DFT results

| formula | space group | system | method | remark | result | expt. |
|---|---|---|---|---|---|---|
| Cd2 Fe1 Li1 Te4 | Pm | - | r2SCAN+rVV10 | - | net magnetic moment 0.0 μB per atom | - |
| Cl12 K2 Mn5 | C2/m | - | r2SCAN+U+rVV10 | - | calculated band gap 4.0 eV | - |
| Ba3 Ho2 O6 | Cmcm | - | DFT-HSE06 | 4f levels left out | calculated least direct gap 4.00 eV | - |
| β-Fe2O(PO4) | I4_1/amd | - | DFT-HSE06 | - | net magnetic moment 0.0 μB per atom | - |
| CaNi3O6 | C2/m | compare: mixture | DFT (LDA) | - | volume in LDA 10.98 Å³ per atom; formation energy in LDA -1.531 eV per atom; largest moment on an atom in LDA 0.72 μB | - |
| Pb1 Pd1 Tl2 | I4/mcm | - | r2SCAN+rVV10 | - | density 12.06 g/cm³; energy above competing phases 36 meV/atom; cohesive energy 3.18 eV/atom; states at Fermi level 0.41 per eV per atom | - |
| Li2PdSb2 | P21/c | - | DFT-r2SCAN | - | calculated least direct gap 0.71 eV | - |
| Ba3 C2 N6 | C2/m | - | r2SCANh | - | largest atomic moment 0.33 μB; magnetisation 0.00 T; lead of parallel spins over the best other order -27 meV per magnetic atom | - |
| KHgPb | P63/mmc | - | DFT-r2SCAN | - | net magnetic moment 0.0 μB per atom | - |
| Cr1 O3 Si1 | Pnma | - | r2SCANh | - | band gap by r2SCANh 3.80 eV; excess of the least direct gap over the band gap by r2SCANh 0.04 eV | - |
| Cs2 O5 Ti2 | R32 | - | DFT-r2SCAN | - | volume 24 Å³ per atom | - |
| Mg1 N2 Si1 | R-3m | - | DFT-HSE06 | - | calculated least direct gap 6.72 eV | Mg1 N2 Si1 (Pna21): smallest direct gap = 6.35 eV (film, optical transmittance) |
| Ba1 Ca3 O8 Si2 | P-3m1 | - | DFT-r2SCAN | - | formation energy -3.2 eV per atom | - |
| Li2GdBiI6 | P21/m | - | r2SCAN+D4 | the magnetic order is undecided | net magnetic moment 0.0 μB per atom | - |
| Ta1 Ti1 V4 | F-43m | - | DFT-PBE | - | volume 15 Å³ per atom | - |
| Ca1 Co2 Zn3 | P6/mmm | - | DFT-r2SCAN | - | calculated band gap 0.0 eV | - |
| Cu1 F6 K1 Zn1 | R-3 | - | DFT-r2SCAN | - | formation energy -2.3 eV per atom | - |
| SrMgP2Se6 | P21 | - | r2SCAN+rVV10 | - | volume 25 Å³ per atom | - |
| In1 Pd1 Sc1 | P-62m | - | DFT-PBE | - | density 7.45 g/cm³; energy above competing phases -21 meV/atom; cohesive energy 4.12 eV/atom; states at Fermi level 0.84 per eV per atom | - |
| Be(HCO2)2 | I-42d | - | DFT-PBE | - | volume 24 Å³ per atom | - |
| TaNbNi4Ir2 | Amm2 | - | DFT-r2SCAN | - | shear modulus 114 GPa; Young's modulus 300 GPa | - |
| Cr2VMoO8 | Imm2 | - | r2SCAN+U | - | formation energy -2.2 eV per atom | - |
| Ca3 Ge1 Lu1 Si5 | Amm2 | - | DFT-PBE | - | volume 21 Å³ per atom | - |
| Br1 I1 Mn1 | Pmn2_1 | - | DFT-r2SCAN | - | calculated band gap 2.2 eV | - |